crystal; space group; theory; formation energy from the elements [eV per atom]; observed
LiAuO2; C2/m; r2SCAN; -0.90; -
ZrMo2O8 (zirconium(IV) molybdate); C2/m; r2SCAN+rVV10; -2.54; -
Hg2YLu; Fm-3m; r2SCAN; -0.55; -
Mo3Na2As3; P-6m2; r2SCAN+rVV10; -0.35; -
Rh5Ti3; Pbam; r2SCAN; -0.84; -
Sn2SeBr2; R-3m; r2SCAN+rVV10; -0.63; -
CrCo2O6; P-31m; r2SCAN; -1.43; -
CuLi3S2; Ibam; HSE06; -1.18; -
UNi2O6; C2/m; r2SCAN+U; -1.87; -
Sn2MoNb4Ti; P-4m2; r2SCAN; -0.22; -
Tl2Te3 (dithallium tritelluride); C2/c; r2SCAN+rVV10; -0.22; formation enthalpy -90.2 kJ/mol (at 298 K, by electromotive force measurements)
AlInO3; R3m; optB86b-vdW; -2.44; -
ThYSb2; R-3m; r2SCAN; -1.25; -
Sr(OCN)2; Fdd2; r2SCAN; -1.26; -
Hg2DyPm; Fm-3m; r2SCAN; -0.58; -
Ni2YbSrP2; P63/mmc; r2SCAN; -1.06; -
CoBe3; I4/mmm; r2SCAN; -0.19; -
Pt3Ta; Pm-3m; r2SCAN; -0.57; -
NaOH (caustic soda); P4/nmm; rev-vdW-DF2; -1.37; NaOH (Cmcm): formation enthalpy -425.61 kJ/mol (298.15 K)
TlPbSeBr; P4/mmm; optB86b-vdW; -0.59; -
Mn2NH; P4/mmm; r2SCAN; -0.36; -
BeCu3Li2; P4/mmm; r2SCAN; -0.01; -
Cu2Hf; P6/mmm; r2SCAN; -0.14; -
Au2Ta; Immm; r2SCAN; -0.06; -